Computed values

formula, space group, case, method, remark, atomic volume [A^3/atom], lab value
Mg2Sc2MoWO8, C2/m, +1.5% uniaxial strain along [010], PBEsol, not the ground state, 11.4, -
AgInC4N4, P-43m, under 6 GPa pressure, PBEsol, -, 22.4, -
MoWAl4, Cmmm, -, rev-vdW-DF2, -, 15.4, -
CaMgPt2Al, I-4m2, -, r2SCAN+SOC, -, 19.4, -
AsSeCl, C2/m, under 2 GPa pressure, LDA, -, 21.9, -
InAl5As3P3, P3m1, -, HSE06, -, 22.5, -
YAgSeS, P3m1, 1/1 superlattice, SCAN, -, 24.5, -
Ga3Al3Sb5As, P3m1, -, LDA, -, 27.0, -
Ca2AgSb, Fm-3m, -, PBEsol, -, 25.7, -
Ti3WN2, Imma, -, HSE12+SOC, -, 12.0, -
TiMoRuPt, Pmmm, -, PBEsol, -, 14.6, -
HfGeO4, Pmn21, -, MACE-MPA-0 (machine-learned potential), -, 10.8, HfGeO4 (I41/a): volume 10.34 Å³/atom (diffraction)
Au2LiZn4, R-3m, -, PBEsol, -, 15.8, -
FeAs2, Pnnm, at 8 GPa, PET-OMAD-S (machine-learned potential), -, 14.0, FeAs2 (Pnnm) at ambient pressure: volume 15.24 Å³/atom (diffraction)
Bi3O4I, P4/mmm, -, r2SCAN+D4, -, 19.1, -
K3H2F, Immm, at 1.5 GPa, LDA, -, 17.8, -
Ge2Sn7C, R3m, -, PET-OMat-S (machine-learned potential), -, 29.9, -
HfNbTa2Ge2, Cmcm, under 5 GPa pressure, BEEF-vdW, -, 17.5, -
SnSe2O6, P21/c, +1.2% (100) biaxial strain, HSE06, -, 15.6, -
Cs2OsO2F4, C2/m, -, PBEsol, -, 18.6, -
In4AlPSb4, R3m, -, mBEEF, -, 32.0, -
WAu5, P2/m, -, r2SCAN, "doubtful: the cells may be in different spin or electronic states, so their differences needn't come from the stated change", 17.2, -
In2S3, I41md, -, PET-OMat-S (machine-learned potential), -, 31.8, In2S3 (R-3c): volume 21.83 Å³/atom (diffraction)
MgHg2Zn3S6, P3m1, at 1.5 GPa, PET-MAD-S 1.6 (machine-learned potential), -, 21.7, -